crystal, space group, case, functional, remark, result, observed
ZrPtSi, Pnma, "neutral Pt vacancy, 24-atom cell, from the pure elements", r2SCAN+rVV10, doubtful: it includes the strain energy of another functional's geometry, formation energy 3.33 eV, -
Al2CS, R-3m, "(11-20) surface, 4.8 Å film", PBE, -, surface energy γ 1.58 J m-2, -
NiFe(10-10), "R-3m, #166", 5.7 Å slab, MACE-MPA-0 (machine-learned potential), -, surface energy γ 2.31 J m-2, -
Ti2CO2, "I-4m2, #119", "two-dimensional structure, 3-layer", PBE+D3(BJ), -, cleaving energy 0.58 J m-2, -
hexagonal InN, -, -, r²SCAN, -, volume 15.6 Å³/atom, volume = 15.39 Å³/atom (diffraction)
WMoSe2Te2, P3m1, "neutral Mo-on-Te antisite (next to 3 Mo), 24-atom cell, from the pure elements", PET-OMat-S (machine-learned potential), doubtful: it includes the strain energy of another functional's geometry, formation energy 3.91 eV, -
W3Ge2Si4(100), "Fmm2, #42", 6.9 Å slab, optB86b-vdW, -, average DOS within approximately ±0.2 eV of the Fermi level 0.709 states/eV per atom, -
ε-Ag3Sn, Pmmn, -, PBE, -, average DOS within approximately ±0.2 eV of the Fermi level 0.272 states/eV per atom, -
W2S3Se, P3m1, -, PBE, -, computed largest eigenvalue gap in the neighborhood of the Fermi level 0.937 eV; computed energy separation between the highest filled and lowest empty states 0.937 eV, -
Ga3NPAs, "P3m1, #156", -, SevenNet-l3i5 (machine-learned potential), -, volume 18.4 Å³/atom, -
petříčekite (CuSe2), -, "S_Se, 25% S-doped", PBE, -, a-axis length 4.981 angstrom; lattice parameter b 6.154 angstrom; c-axis length 3.762 angstrom; mean dopant-site bond length (CN = 4) 2.416 angstrom; relative change in volume per atom -4.048 %, -
FeOCl-type TiNI, -, "Br_I, 1 out of 8", PBE+D3(BJ), -, computed energy separation between the highest filled and lowest empty states 0.000 eV, -
1T-PtSe2, P-3m1, -, PBE, -, average DOS within approximately ±0.2 eV of the Fermi level 0.238 states/eV per atom; ⟨v_F⟩ 4.787 10⁵ m/s, -
rock-salt PbS(001), -, 14.7 Å slab, HSEsol, -, computed bandgap energy 1.16 eV, bulk PbS (Fm-3m): band gap = 0.41 eV (direct)
Ga2Ta3, "P4/mbm, #127", -, r²SCAN, doubtful: it includes the strain energy of another functional's geometry, formation energy -0.34 eV per atom, -
NiAs-type MoN(10-10), "P63/mmc, #194", 5.0 Å slab, PBE, -, average DOS within approximately ±0.4 eV of the Fermi level 0.563 states/eV per atom, -
CeTiS2, R-3m, "(11-20) surface, 5.6 Å film", MACE-MPA-0 (machine-learned potential), -, surface energy γ 0.73 J m-2, -
Nb2CSn MAX phase, "P63/mmc, #194", "V_Nb⁰, simulation box of 32 atoms", PBEsol, -, average outward relaxation of the first-neighbor shell around the defect -0.024 angstrom; max. displacement of host atoms 0.102 angstrom, -
GaAlP2, P-4m2, "neutral H interstitial, 32-atom cell", PBE, "doubtful: the moment doesn't fit the electron count, so bands are partly filled on this k-mesh", net magnetic moment of the simulation cell (spin only) 0.852 Bohr magnetons; largest atomic spin magnetic moment 0.031 Bohr magnetons, -
ordered Cd0.75Hg0.25S, "Amm2, #38", "Ga_Hg, 1 out of 4", MACE-MPA-0 (machine-learned potential), -, substitutional energy -0.97 eV, -
Li2AuAlAs2(11-20), "R3m, #160", 4.3 Å slab, PBEsol, -, IP 4.62 eV, -
tetragonal BaPbO3, -, -, r2SCAN+rVV10, doubtful: the gap is so narrow that the bands may be crossed or inverted, computed bandgap energy 0.14 eV, -
Cd5HgSe5Te, "P3m1, #156", "V_Cd⁰ (site 1 of 5), simulation box of 36 atoms", PBEsol, -, average outward relaxation of the first-neighbor shell around the defect -0.418 angstrom; max. displacement of host atoms 0.435 angstrom, -
PdRu3, Pm-3m, "(111) surface, 13.1 Å film", MACE-MPA-0 (machine-learned potential), -, surface energy γ 1.92 J m-2, -